{"compound": "C5BCl2MnO5", "space_group": "Fdd2", "method": "r2SCAN+rVV10", "atomic volume [Å³/atom]": 16.2, "experimental value": "volume 17.30 Å³/atom (173 K, diffraction)"}
{"compound": "AgHfZn₆", "space_group": "P4/mmm", "method": "PBEsol", "atomic volume [Å³/atom]": 15.1}
{"compound": "As₂Ga₅N₂P", "space_group": "R3m", "system": "-1.6% (0001) biaxial strain", "method": "r2SCAN", "atomic volume [Å³/atom]": 17.1}
{"compound": "C₂₆H₁₈N₄Ni", "space_group": "Cmc2₁", "system": "pressurized to 4 GPa", "method": "rVV10", "atomic volume [Å³/atom]": 7.9, "experimental value": "C26H18N4Ni (Cmc21) at ambient pressure: volume 9.38 Å³/atom (150 K, diffraction)"}
{"compound": "Au₃In₃Pd₂", "space_group": "P6̄2m", "method": "PBEsol", "atomic volume [Å³/atom]": 17.9}
{"compound": "Co2RhNi2Al5", "space_group": "Amm2", "system": "+0.5% biaxial strain in the (010) plane", "method": "PBEsol", "atomic volume [Å³/atom]": 12.0}
{"compound": "TaPt6Ge", "space_group": "P4/mmm", "method": "r2SCAN", "atomic volume [Å³/atom]": 15.5}
{"compound": "In3GaPAs3", "space_group": "R3m", "system": "at 4 GPa", "method": "r2SCAN", "atomic volume [Å³/atom]": 24.9}
{"compound": "GeNbO₈Si₂", "space_group": "Pm", "method": "r2SCAN", "atomic volume [Å³/atom]": 9.1}
{"compound": "Ag2ZnSnSTe3", "space_group": "Cm", "system": "+2% biaxial strain in the (001) plane", "method": "PET-MAD-S 1.6+D3(BJ) (machine-learned potential)", "atomic volume [Å³/atom]": 29.4}
{"compound": "Ag2Cr2O7", "space_group": "C2/m", "method": "SevenNet-0 (machine-learned potential)", "atomic volume [Å³/atom]": 16.0, "experimental value": "Ag2Cr2O7 (P-1): volume 13.74 Å³/atom (diffraction)"}
{"compound": "In₃Pd₂", "space_group": "P3̄m1", "system": "-1% (101̄0) biaxial strain", "method": "r2SCAN", "atomic volume [Å³/atom]": 19.9}
{"compound": "Fe₃Ni₇", "space_group": "C2/m", "method": "PBEsol", "atomic volume [Å³/atom]": 10.6}
{"compound": "Al₂As₃Ga₄Sb₃", "space_group": "P3m1", "system": "-3% (0001) biaxial strain", "method": "r2SCAN", "atomic volume [Å³/atom]": 24.7}
{"compound": "TaNb3As2P2", "space_group": "C2", "system": "+4.5% biaxial strain in the (001) plane", "method": "PET-OMat-S (machine-learned potential)", "atomic volume [Å³/atom]": 18.1}
{"compound": "N₂ScZr", "space_group": "P4/mmm", "method": "TM", "atomic volume [Å³/atom]": 11.7}